{"compound": "WMoC", "space_group": "P3m1", "system": "on the lattice of HfMoC", "method": "WC", "density of electronic states g(E) within roughly 0.2 eV on either side of the Fermi level [states/eV per atom]": 0.597, "average electron speed at the Fermi level [10⁵ m/s]": 5.539}
{"compound": "alpha-Ti", "system": "+1.5% biaxial strain in the (0001) plane", "observed": "unstrained Ti (P63/mmc): plasma energy = 2.52 eV (Drude fit by eye to infrared optical constants)", "method": "PW91", "density of electronic states g(E) within roughly 0.2 eV on either side of the Fermi level [states/eV per atom]": 1.116, "average electron speed at the Fermi level [10⁵ m/s]": 2.649, "Drude ħω_p (rms average over x, y and z) [eV]": 3.880, "ω_p (basal plane) [eV]": 3.923, "Drude plasma energy ħω_p along the c axis [eV]": 3.791, "bulk resistivity × MFP, directional mean [10⁻¹⁶ Ω m²]": 11.54}
{"compound": "TaCo2Ag", "space_group": "P4/mmm", "method": "PBE", "remark": "doubtful", "density of electronic states g(E) within roughly 0.2 eV on either side of the Fermi level [states/eV per atom]": 0.156}
{"compound": "Heusler TiCu₂In", "space_group": "Fm3̄m", "method": "MS2", "density of electronic states g(E) within roughly 0.2 eV on either side of the Fermi level [states/eV per atom]": 0.460, "average electron speed at the Fermi level [10⁵ m/s]": 4.660}
{"compound": "Pd", "space_group": "Fm-3m", "system": "at 2 GPa", "observed": "Pd (Fm-3m) at ambient pressure: plasma energy = 5.67 eV (from infrared Drude fit, optical)", "method": "WC", "density of electronic states g(E) within roughly 0.2 eV on either side of the Fermi level [states/eV per atom]": 2.112, "average electron speed at the Fermi level [10⁵ m/s]": 3.000, "Drude ħω_p (rms average over x, y and z) [eV]": 7.529, "bulk resistivity × MFP, directional mean [10⁻¹⁶ Ω m²]": 4.059}
{"compound": "alpha-Pt₂Si", "system": "+3% biaxial strain in the (001) plane", "method": "r2SCAN", "density of electronic states g(E) within roughly 0.2 eV on either side of the Fermi level [states/eV per atom]": 0.452, "average electron speed at the Fermi level [10⁵ m/s]": 6.344, "Drude ħω_p (rms average over x, y and z) [eV]": 6.841, "ω_p (basal plane) [eV]": 7.205, "Drude plasma energy ħω_p along the c axis [eV]": 6.049, "bulk resistivity × MFP, directional mean [10⁻¹⁶ Ω m²]": 9.672}
{"compound": "Au₅Ag", "space_group": "R32", "method": "LDA (VWN)", "density of electronic states g(E) within roughly 0.2 eV on either side of the Fermi level [states/eV per atom]": 0.309}
{"compound": "antifluorite Mg₂Sn", "system": "+1.5% biaxial strain in the (001) plane", "method": "optB88-vdW", "density of electronic states g(E) within roughly 0.2 eV on either side of the Fermi level [states/eV per atom]": 0.084, "elastic strain energy [meV/atom]": 3.035, "avg. in-plane stress (+ = tension) [GPa]": 1.193}
{"compound": "Nb₂AlC MAX phase", "space_group": "P6₃/mmc", "system": "-3% biaxial strain in the (10-10) plane", "method": "PBE", "density of electronic states g(E) within roughly 0.2 eV on either side of the Fermi level [states/eV per atom]": 0.390}
{"compound": "Hf₂Ge", "space_group": "I4/mcm", "system": "+1.5% biaxial strain in the (001) plane", "method": "PBEsol", "density of electronic states g(E) within roughly 0.2 eV on either side of the Fermi level [states/eV per atom]": 0.398, "Drude ħω_p (rms average over x, y and z) [eV]": 3.656, "ω_p (basal plane) [eV]": 2.716, "Drude plasma energy ħω_p along the c axis [eV]": 5.036, "bulk resistivity × MFP, directional mean [10⁻¹⁶ Ω m²]": 18.59, "ρ_0λ within the basal plane [10⁻¹⁶ Ω m²]": 30.86}
{"compound": "TaNbMoC₂", "space_group": "R3m", "system": "on the lattice of TaVMoC2", "method": "r2SCAN", "density of electronic states g(E) within roughly 0.2 eV on either side of the Fermi level [states/eV per atom]": 0.429, "Drude ħω_p (rms average over x, y and z) [eV]": 6.104, "ω_p (basal plane) [eV]": 5.655, "Drude plasma energy ħω_p along the c axis [eV]": 6.916, "bulk resistivity × MFP, directional mean [10⁻¹⁶ Ω m²]": 8.572, "ρ_0λ within the basal plane [10⁻¹⁶ Ω m²]": 9.456}
{"compound": "Au", "space_group": "Fm3̄m", "system": "at 2 GPa", "observed": "Au (Fm-3m) at ambient pressure: plasma energy = 8.9 eV (Drude fit with constant interband permittivity)", "method": "PBE+D3", "density of electronic states g(E) within roughly 0.2 eV on either side of the Fermi level [states/eV per atom]": 0.281, "average electron speed at the Fermi level [10⁵ m/s]": 13.48, "Drude ħω_p (rms average over x, y and z) [eV]": 8.995, "bulk resistivity × MFP, directional mean [10⁻¹⁶ Ω m²]": 8.340}
{"compound": "ZrWAlC", "space_group": "P6₃mc", "system": "on the lattice of NbWAlC", "method": "PBEsol", "density of electronic states g(E) within roughly 0.2 eV on either side of the Fermi level [states/eV per atom]": 0.448}
{"compound": "B2 ScRu", "space_group": "Pm3̄m", "system": "+0.5% biaxial strain in the (001) plane", "method": "LDA", "density of electronic states g(E) within roughly 0.2 eV on either side of the Fermi level [states/eV per atom]": 0.870, "average electron speed at the Fermi level [10⁵ m/s]": 5.432, "Drude ħω_p (rms average over x, y and z) [eV]": 7.625, "ω_p (basal plane) [eV]": 7.604, "Drude plasma energy ħω_p along the c axis [eV]": 7.668, "bulk resistivity × MFP, directional mean [10⁻¹⁶ Ω m²]": 6.202}
{"compound": "NiAl₅", "space_group": "P4/mmm", "method": "LDA", "density of electronic states g(E) within roughly 0.2 eV on either side of the Fermi level [states/eV per atom]": 0.381}
{"compound": "α-MoB₂", "space_group": "P6/mmm", "system": "at 20 GPa", "method": "r2SCAN", "density of electronic states g(E) within roughly 0.2 eV on either side of the Fermi level [states/eV per atom]": 0.438, "average electron speed at the Fermi level [10⁵ m/s]": 7.201}
{"compound": "RuO2", "space_group": "P42/mnm", "system": "-1% uniaxial strain along [001]", "method": "WC", "density of electronic states g(E) within roughly 0.2 eV on either side of the Fermi level [states/eV per atom]": 0.584, "elastic strain energy [meV/atom]": 1.389, "uniaxial stress (tension positive) [GPa]": -4.005}
{"compound": "β-Sn", "space_group": "I41/amd", "system": "at 1.5 GPa", "method": "PBE+D3(BJ)", "density of electronic states g(E) within roughly 0.2 eV on either side of the Fermi level [states/eV per atom]": 0.468, "average electron speed at the Fermi level [10⁵ m/s]": 12.94}
{"compound": "cubic TaC", "system": "-0.5% biaxial strain in the (001) plane", "observed": "unstrained TaC (Fm-3m): plasma energy = 7.9 eV (fit to optical phase data)", "method": "r2SCAN", "density of electronic states g(E) within roughly 0.2 eV on either side of the Fermi level [states/eV per atom]": 0.301, "average electron speed at the Fermi level [10⁵ m/s]": 10.02, "Drude ħω_p (rms average over x, y and z) [eV]": 8.504, "ω_p (basal plane) [eV]": 8.527, "Drude plasma energy ħω_p along the c axis [eV]": 8.457, "bulk resistivity × MFP, directional mean [10⁻¹⁶ Ω m²]": 6.935}
{"compound": "Mo₂CSi", "space_group": "Pmm2", "method": "PBE", "density of electronic states g(E) within roughly 0.2 eV on either side of the Fermi level [states/eV per atom]": 0.507, "average electron speed at the Fermi level [10⁵ m/s]": 3.880}
{"compound": "NbRu2", "space_group": "I4/mmm", "system": "on the lattice of MoRu2", "method": "PBEsol", "density of electronic states g(E) within roughly 0.2 eV on either side of the Fermi level [states/eV per atom]": 0.900, "average electron speed at the Fermi level [10⁵ m/s]": 4.117, "Drude ħω_p (rms average over x, y and z) [eV]": 6.162, "ω_p (basal plane) [eV]": 6.948, "Drude plasma energy ħω_p along the c axis [eV]": 4.167, "bulk resistivity × MFP, directional mean [10⁻¹⁶ Ω m²]": 7.030}
{"compound": "IrSe₂", "space_group": "P4₂/mnm", "method": "r2SCAN", "density of electronic states g(E) within roughly 0.2 eV on either side of the Fermi level [states/eV per atom]": 1.123}
{"compound": "B11 TiAu", "space_group": "P4/nmm", "method": "LDA", "density of electronic states g(E) within roughly 0.2 eV on either side of the Fermi level [states/eV per atom]": 0.501, "average electron speed at the Fermi level [10⁵ m/s]": 4.085}
{"compound": "NiAs-type PtSn", "system": "at 4 GPa", "method": "LDA", "density of electronic states g(E) within roughly 0.2 eV on either side of the Fermi level [states/eV per atom]": 0.344, "average electron speed at the Fermi level [10⁵ m/s]": 10.04}